C6 Nb1 Ta5 in C2/m; GGA-PBEsol; atomic volume: 11 Å3/atom
Ga1 In1 S1 Te1 in R3m; PBE+D3(BJ); atomic volume: 28 Å3/atom
MoIr in P-6m2; DFT-LDA; atomic volume: 14 Å3/atom [measured: MoIr (Pmma): volume 14.64 Å³/atom (diffraction)]
monoclinic Cr₃Se₄; GGA-PBE; atomic volume: 20 Å3/atom
TiIn3 in Imm2; GGA-PBEsol; atomic volume: 21 Å3/atom
defect stannite ZnIn₂Se₄; PET-MAD-S 1.6+D3(BJ) (machine-learned potential); atomic volume: 27 Å3/atom [measured: ZnIn2Se4 (I-4): volume 26.60 Å³/atom (diffraction)]
Al1 F5 Fe1 in Immm; SevenNet-l3i5 (machine-learned potential); atomic volume: 12 Å3/atom [measured: volume 11.71 Å³/atom (diffraction)]
Zr2SnSiO8 in I-4m2; SevenNet-0 (machine-learned potential); atomic volume: 13 Å3/atom
F1 Hf1 N1 in F4̄3m; GGA-PBEsol; atomic volume: 11 Å3/atom
C1 Cs1 P1 Ti2 in P4mm; PET-OMat-S (machine-learned potential); atomic volume: 25 Å3/atom
MgCdZn2O4 in P3m1; MACE-MPA-0 (machine-learned potential); atomic volume: 13 Å3/atom
rock-salt RbCl; GGA-PBE; atomic volume: 38 Å3/atom [measured: volume 35.60 Å³/atom (diffraction)]
body-centered cubic Ta; GGA-PBE; atomic volume: 18 Å3/atom [measured: volume 18.01 Å³/atom (diffraction)]
Hf1 O4 Si1 in Pmma; SevenNet-l3i5 (machine-learned potential); atomic volume: 23 Å3/atom [measured: Hf1 O4 Si1 (I41/amd): volume 10.73 Å³/atom (diffraction)]
S1 Se1 Sn1 in P3̄m1; MACE-MPA-0+D3(BJ) (machine-learned potential); atomic volume: 24 Å3/atom
Ag1 P1 S3 in C2/m; GGA-PBE; atomic volume: 25 Å3/atom [measured: volume 21.13 Å³/atom (diffraction)]
In2AsSb in R3m; PET-OMat-S (machine-learned potential); atomic volume: 33 Å3/atom
Ge1 Si7 in Pm; GGA-PBE; atomic volume: 21 Å3/atom
rock-salt NaBr in Fm-3m; PBEsol+D3(BJ); atomic volume: 25 Å3/atom [measured: volume 26.64 Å³/atom (diffraction)]
Ag1 Al3 in C2/m; SevenNet-0 (machine-learned potential) (remark: doubtful: it relaxed to a cell whose proportions differ from the given one's by over 8%); atomic volume: 17 Å3/atom
zinc-blende CdO; PBE+D3; atomic volume: 17 Å3/atom [measured: CdO (Fm-3m): volume 12.94 Å³/atom (diffraction)]
normal spinel MgAl₂O₄; MACE-MPA-0 (machine-learned potential); atomic volume: 10 Å3/atom [measured: volume 9.42 Å³/atom (diffraction)]
B2 C1 Ni2 Th1 in Fmmm; r²SCAN; atomic volume: 11 Å3/atom
rock-salt ZnO in Fm3̄m; revPBE+D3(BJ); atomic volume: 10 Å3/atom [measured: ZnO (P63mc): volume 11.90 Å³/atom (298 K, diffraction)]